Computed values

formula	symmetry	system	method	result	observed
sodium manganese oxide (NaMn3O4)	Pc, No. 7	-	r²SCAN	heat of formation -1.9 eV per atom	-
TiCl3	C2	-	r2SCAN+U+rVV10	average volume per atom 23 Å3/atom	TiCl3 (R-3): volume = 24.04 Å³/atom (diffraction)
rubidium copper scandium telluride (RbCuSc2Te4)	Cmcm, No. 63	-	PBE	theoretical minimum direct band gap 0.48 eV	-
PrAsTe	Pnma, No. 62	-	PBE	heat of formation -1.2 eV per atom	-
GeReO4	I41md, No. 109	-	r²SCAN	average volume per atom 10 Å3/atom	-
magnesium vanadium oxide (MgV6O7)	R3m, No. 160	-	r2SCAN+U	magnetization M 0.0 Bohr magnetons per atom	-
TlCaF3	Pm-3m	-	r2SCAN with spin-orbit coupling	r2SCAN spin splitting at the valence band maximum 0.000 meV; r2SCAN-calculated Rashba SOC parameter α of the VB edge 0.00 eV Å; conduction-band-edge spin splitting calculated with r²SCAN 0.000 meV; r2SCAN Rashba coefficient αR at the CBM 0.00 eV Å; r2SCAN VBM valley splitting 0.000 meV	-
molybdenum cobalt boride (Mo2CoB2)	P4/mbm, No. 127	-	r²SCAN	largest atomic magnetic moment 1.20 μB; μ_0M_s 0.29 T; abs(P(EF)) 12 %; energy of the lowest non-ferromagnetic order relative to the ferromagnetic state 1 meV per magnetic atom	-
rubidium indium sulfide (Rb3InS3)	C2/m, No. 12	-	r2SCAN+rVV10	average volume per atom 33 Å3/atom	-
MgCr2Te4	Fd-3m	-	r2SCAN fit to orders	spin-wave bandwidth from exchange constants fitted to magnetic orderings 94 meV; paramagnetic Curie temperature θp by total-energy mapping of magnetic orders 339 K	-
Ta13Sn3	Fm-3	-	PBE	crystallographic density Dx 14.99 g/cc; formation energy ΔEcp relative to the most competing phases -31 meV/atom; E_coh per atom 7.26 eV per atom; total DOS at the Fermi energy 1.13 per eV per atom	-
CoSc4C2O	P63/mmc, No. 194	no spin	r²SCAN	average volume per atom 13 Å3/atom	-
barium strontium hafnium telluride (BaSrHf2Te6)	Pmc21, No. 26	-	HSE06	theoretical energy band gap 0.3 eV	-
Li2MgZnP2	I-42d	-	r2SCANh	magnetization M 0.0 Bohr magnetons per atom	-
cesium sodium tantalum sulfide (CsNa2TaS4)	I-42m, No. 121	-	r²SCAN	crystallographic density Dx 3.42 g/cc; formation energy ΔEcp relative to the most competing phases 15 meV/atom; E_coh per atom 4.23 eV per atom	-
indium telluride (In2Te3)	P21, No. 4	-	r2SCAN+rVV10	magnetization M 0.0 Bohr magnetons per atom	-
cerium copper germanide (CeCu2Ge2)	I4/mmm, No. 139	-	PBE	G 50.7 GPa; Young's modulus 129 GPa	-
TlTaF6	Fm-3m	-	HSE06	average volume per atom 27 Å3/atom	-
yttrium nickel silicide (YNiSi)	Pnma, No. 62	-	the RPA on formation and cohesion (on PBEsol's orbitals)	formation energy in the random phase approximation -0.83 eV per atom	-
SrGa2Te4	I422	-	r2SCAN+rVV10	crystallographic density Dx 5.36 g/cc; formation energy ΔEcp relative to the most competing phases 11 meV/atom; E_coh per atom 3.44 eV per atom	-
iron oxide (FeO)	C2/c, No. 15	-	r2SCAN+U	largest atomic magnetic moment 3.39 μB; μ_0M_s 0.00 T; energy of the lowest non-ferromagnetic order relative to the ferromagnetic state -54 meV per magnetic atom	FeO (Fm-3m): ordered moment = 4.03 μB (for Fe, for the composition Fe₀.₉₉O, at 8 K, by neutron diffraction, on a powder)
NiPdTe2	P-3m1	compare: elements	RPBE	RPBE equilibrium volume 20.92 Å3/atom; RPBE enthalpy of formation ΔHf at 0 K -0.219 eV per atom	-
Cs3SbO3	P213, No. 198	-	r2SCAN+rVV10	crystallographic density Dx 5.04 g/cc; formation energy ΔEcp relative to the most competing phases -109 meV/atom; E_coh per atom 3.66 eV per atom	-
A15 V3Si	Pm-3n	-	r²SCAN	crystallographic density Dx 5.87 g/cc; E_coh per atom 5.18 eV per atom; total DOS at the Fermi energy 1.21 per eV per atom	density = 5.67 g/cm³ (X-ray)
rubidium silver fluoride (RbAgF4)	I4/mcm, No. 140	-	HSE06	theoretical minimum direct band gap 4.10 eV	-
Pb2CrO5	C2/m	-	G0W0 with the Bethe-Salpeter equation (from r2SCAN)	G0W0-BSE energy of the first direct exciton 2.97 eV; theoretical exciton binding energy included in the optical gap 0.68 eV	-
RhSBr5	P-1, No. 2	-	HSE06	theoretical minimum direct band gap 2.53 eV	-
Fe3Mn3Si2P	P-62m, No. 189	transition: Curie	PBE force theorem, Monte Carlo	force-theorem Curie point 1008 K	-
sodium iridium oxide (Na2IrO4)	P2/c, No. 13	-	r²SCAN	crystallographic density Dx 4.92 g/cc; formation energy ΔEcp relative to the most competing phases 37 meV/atom; E_coh per atom 4.19 eV per atom	-
lithium gold sulfide (Li2Au4S3)	I-42m, No. 121	-	r²SCAN	heat of formation -0.6 eV per atom	-
Li2NiTiO4	P2/m	-	r2SCAN+U	crystallographic density Dx 4.27 g/cc; formation energy ΔEcp relative to the most competing phases 38 meV/atom	-
Ba2CaUO6	P21/c	-	PBE	heat of formation -3.1 eV per atom	Ba2CaUO6 (perovskite type): formation enthalpy = -3295.8 kJ/mol (298.15 K, solution calorimetry)